crystal & symmetry & lab value & functional & remark & net magnetization [μB/atom] \\
\hline
Sr$_{2}$Ga$_{3}$Si$_{4}$ & #164 & - & r²SCAN & - & 0.00 \\
Na$_{2}$VMnH$_{6}$ & #128 & - & r²SCAN+rVV10 & - & 0.00 \\
Hf$_{12}$CrSn$_{5}$C$_{6}$ & #189 & - & r²SCAN & - & 0.00 \\
SrCdGe & #62 & - & r²SCAN+rVV10 & - & 0.00 \\
AgAu(OH)$_{2}$ & #5 & - & r²SCAN+rVV10 & - & 0.00 \\
Ti2FePd & Fm-3m & - & r²SCAN & - & 0.03 \\
Mg3Cd2O5 & P4/nmm & - & r²SCAN & - & 0.00 \\
Ni3PdSb3 & P63/mmc & - & r²SCAN+rVV10 & - & 0.00 \\
CaMnO(SeO$_{3}$) & #62 & - & r²SCAN+U & - & 0.00 \\
PbPd2TiO5 & Cmmm & - & r²SCAN & - & 0.00 \\
ZnSn$_{2}$Sb$_{2}$ & #16 & - & r²SCAN+rVV10 & - & 0.00 \\
Hf$_{3}$Ta$_{2}$Al$_{2}$Si & #63 & - & r²SCAN & - & 0.00 \\
Mg$_{5}$Se$_{3}$S$_{2}$ & #12 & - & r²SCAN+rVV10 & - & 0.00 \\
BaCrHfO$_{6}$ & #7 & - & r²SCAN & - & 0.00 \\
BiHg$_{3}$Se$_{3}$SBr & #186 & - & r²SCAN+rVV10 & - & 0.00 \\
iron germanide (FeGe) & #119 & FeGe (cubic B20, P213): saturation moment per atom 0.5 μB & r²SCAN & - & 0.00 \\
YAg$_{2}$ScO$_{4}$ & #11 & - & r²SCAN & - & 0.00 \\
Y$_{2}$Mn$_{3}$P$_{4}$ & #11 & - & r²SCAN+rVV10 & - & 0.00 \\
Ba$_{2}$CuZrN$_{3}$ & #129 & - & r²SCAN+rVV10 & - & 0.00 \\
VTc$_{2}$O$_{6}$ & #136 & - & r²SCAN+U & the magnetic order is undecided & 0.00 \\
Al3V2O8 & P21 & - & HSE & the magnetic order is undecided & 0.23 \\
Hf$_{2}$Ti$_{2}$C$_{3}$ & #12 & - & r²SCAN & - & 0.00 \\
Co$_{15}$P$_{49}$ & #148 & - & r²SCAN & - & 0.00 \\
Mo$_{3}$N$_{4}$ & #123 & - & r²SCAN & - & 0.00 \\
Bi$_{5}$Fe$_{3}$O$_{12}$ & #1 & - & r²SCAN+rVV10 & - & 0.00 \\
Ba$_{3}$MgTe$_{4}$ & #62 & - & r²SCAN & - & 0.00 \\
SrCu$_{3}$O$_{3}$ & #12 & - & r²SCAN & - & 0.00 \\
MnCo$_{2}$As & #63 & - & r²SCAN & - & 0.00 \\
HfTaN$_{3}$ & #148 & - & r²SCANh & - & 0.00 \\
V$_{4}$MnNiIrSn & #160 & - & r²SCAN & - & 0.00 \\
Pt$_{2}$TeSe$_{4}$ & #227 & - & r²SCAN+rVV10 & - & 0.00 \\
Cu$_{4}$Fe$_{7}$In$_{12}$TiO$_{33}$ & #174 & - & r²SCAN+U & the magnetic order is undecided & 0.11 \\